Calculated properties

Compound  Symmetry  Case  Theory  Remark  Result  experiment
diamond (C), doped with 10^20 cm⁻³ B, grown at 1700 °C  -  -  HSE (25% exact exchange, 33% in cubic BN) defect energies in mass action  -  log10 of the free hole concentration p in cm⁻³ 18.78; log10 dopant solubility [cm^-3] 19.82; supersaturation Δμ 0.134 eV  -
CHf4S  P63/mmc  (10-10) slab  r2SCAN  -  work function 3.6 eV  -
CdF4Sr  P4/mmm  -  r2SCAN  -  volume per atom 15 Å^3/atom  -
Si: silicon with 1 Na added and 3 Si removed, in charge state −1, structure 7e6770  -  -  Ours   (PBEsol)  -  E − E_start -2.16 eV  -
NbOs  Pm-3m  -  PBE  -  magnetization M 0.0 μ_B/atom  -
ZrRhAs  F-43m  -  HSE06  -  theoretical E_gap 1.7 eV  -
B2CCu2La  I4/mmm  (112) slab  r2SCAN  -  work function 3.4 eV  -
As2SnSr  P2/m  -  r2SCAN+rVV10  -  enthalpy of formation -0.6 eV atom⁻¹  -
Cd4F6O  P-43m  -  r2SCAN  -  volume per atom 15 Å^3/atom  Cd4F6O (P42/nmc): volume 13.82 Å³/atom (293 K, diffraction)
SiO2: α-quartz with 1 N and 3 O added, in charge state −1, structure 2f1f37  -  -  r2SCAN  -  E − E_start -2.13 eV  -
InCl3 (indium(III) chloride)  C2/m  interstitial hydrogen  the study of a defect (r2SCAN+rVV10, against HSE06's band edges)  -  ΔHf of the defect at EF = E_VBM + Eg/2 in its most favorable growth limit 1.14 eV  -
AsCe2N2  I4/mmm  (103) slab  r2SCAN  -  E_surf 0.3 J m⁻²  -
La2Na3Th  P-3m1  -  BEEF-vdW  -  volume per atom 36 Å^3/atom  -
Ba2Cu4DyO8  Cmmm  -  r2SCAN  -  volume per atom 13 Å^3/atom  -
As2KW2  I4/mmm  -  r2SCAN  -  enthalpy of formation -0.2 eV atom⁻¹  -
Sr12O11  P4/mmm  -  r2SCAN+rVV10  -  magnetization M 0.0 μ_B/atom  -
TiN/HfO2/SiO2 (t_HfO2 = 2.2 nm, t_SiO2 = 0.5 nm, 1 C + 2 N in the O plane)  -  -  PBE  -  work of separation W_sep 7.85 J m⁻²  -
SnSe, doped with 10^19.5 cm⁻³ Na, grown at 500 °C with anion share 1  -  -  HSE (33% exact exchange) defect energies in mass action  in holes, at the solubility limit  log10 of the maximum achievable doping in cm⁻³ 19.62  -
F6MnSr  R-3m  -  r2SCAN  -  largest atom-resolved magnetic moment 2.43 μB; net magnetization 0.00 T; energy of the lowest non-ferromagnetic order relative to the ferromagnetic state -1 meV per magnetic atom  -
Br|Ge4|Cl at −0.7% strain with 8.5×10¹² holes per cm²  -  -  r2SCAN  -  ΔEg (Stark) -29 meV; V_gate -1.55 V  -
La2ZnTiO6 (lanthanum zinc titanate)  Fm-3m  -  r2SCAN  -  magnetization M 0.0 μ_B/atom  -
α-cadmium chromate  -  -  r2SCAN  -  volume per atom 14 Å^3/atom  volume 14.29 Å³/atom (diffraction)
GaNb2Si3Zr3  P63/mcm  (10-10) slab  r2SCAN  -  E_surf 2.0 J m⁻²  -
Sb solute in Ag at T = 240 °C  -  -  VASP (PBE)  -  impurity–vacancy binding energy 0.260 eV; barrier for the solute jump into a neighboring vacancy 0.458 eV; solute relaxation volume (ΔV_rel) 7.69 Å³; log10 of the solute diffusion coefficient in cm²/s -14.05  -
Ru: the Ru(0001) surface with 1 O, 2 Ru and 1 H added, structure de1c70  -  -  Ours   (PBEsol)  -  E − E_start 0.56 eV  -
Mg3O4Zn  Pm-3m  -  r2SCAN  -  volume per atom 9 Å^3/atom  -
O6ReTa  R3  -  r2SCAN  -  ρ_calc 7.12 g cm⁻³; energy above the lowest-energy combination of other phases 17 meV per atom; cohesive energy of the solid 6.33 eV atom⁻¹  -
AsB2NaO6  Fdd2  -  r2SCAN  -  magnetization M 0.0 μ_B/atom  -
LT-lithium cobalt oxide  -  -  HSE06  -  theoretical E_gap 4.4 eV  -
MoC gate on 1.8-nm-thick HfO2 and 0.4-nm-thick SiO2 with a capping plane containing 1 La and an oxygen plane containing 3 N  -  -  VASP (PBE)  -  VT 0.618 V; log₁₀ of the gate current density Jg -3.86 A/cm²; WF_eff 4.81 eV  -
HgSSeTa  P3m1  -  r2SCAN+rVV10  the magnetic order is undecided  magnetization M 0.1 μ_B/atom  -
Ag2ZnI4 (silver tetraiodozincate)  Fddd  -  r2SCAN+D4  -  magnetization M 0.0 μ_B/atom  -